Computed values

* MgMn2Se2Te (space group Imm2), constrained to the MgZn2Se2Te lattice: DFT-r2SCAN (remark: without LO-TO splitting) highest phonon wavenumber at q = 0 (without LO–TO splitting) 312 cm⁻¹
* Ba2SnO4 (space group P21/m), at 4 GPa: DFT-PBEsol atomic volume 18 Å³/atom; vs expt.: Ba2SnO4 (I4/mmm) at ambient pressure: volume = 16.17 Å³/atom (diffraction)
* Re3Ga (space group Fm-3m): PET-OMat-S (machine-learned potential) ΔEf 0.2 eV/atom
* ZnSiN2 (space group R3m), -1.5% (10-10) biaxial strain: BLYP+D3(BJ) calculated VBM–CBM gap 0.9 eV
* Ta2VN3 (space group P-62c): PET-OMat-S (machine-learned potential) VRH shear modulus G 157.6 GPa, Hill-averaged Young's modulus 402.8 GPa, c11 480.8 GPa, c12 228.0 GPa, c13 168.9 GPa, c33 629.7 GPa
* RbKO (space group F-43m): PET-OMat-S (machine-learned potential) polycrystalline longitudinal sound velocity 3.637 km/s, polycrystalline shear wave velocity 1.933 km/s, elastic Debye temperature θD 220.2 K
* FeMn2CoAl2 (space group I4/mmm): HSEsol atomic volume 13 Å³/atom
* Ga3SnCN3 (space group Pm): mBEEF atomic volume 13 Å³/atom
* Pd3Si (space group Pm-3m): MACE-MPA-0 (machine-learned potential) atomic volume 15 Å³/atom
* AuIn2Sn2Sb (space group R-3m): PET-OMAD-S (machine-learned potential) atomic volume 25 Å³/atom
* Rb2TiCl4Br2 (space group I4/mmm), +0.8% biaxial strain in the (001) plane: DFT-HSE06 calculated VBM–CBM gap 3.1 eV
* YbNi2Si2 (space group I4/mmm), +1.5% (100) biaxial strain: DFT-PBEsol (remark: without LO-TO splitting) highest phonon wavenumber at q = 0 (without LO–TO splitting) 375 cm⁻¹
* ordered Sr0.5Ca0.5Cl2 (space group P4/mmm), (1,1) superlattice: DFT-r2SCAN atomic volume 27 Å³/atom
* CsMg4PAs2 (space group P4/mmm), +1% (100) biaxial strain: DFT-r2SCAN (remark: without LO-TO splitting) highest phonon wavenumber at q = 0 (without LO–TO splitting) 321 cm⁻¹
* HfZr2TiO8 (space group P-42m), +0.5% biaxial strain in the (100) plane: DFT-PBEsol (remark: without LO-TO splitting) highest phonon wavenumber at q = 0 (without LO–TO splitting) 723 cm⁻¹
* BaAg2HfSe3S (space group P1): rev-vdW-DF2 atomic volume 27 Å³/atom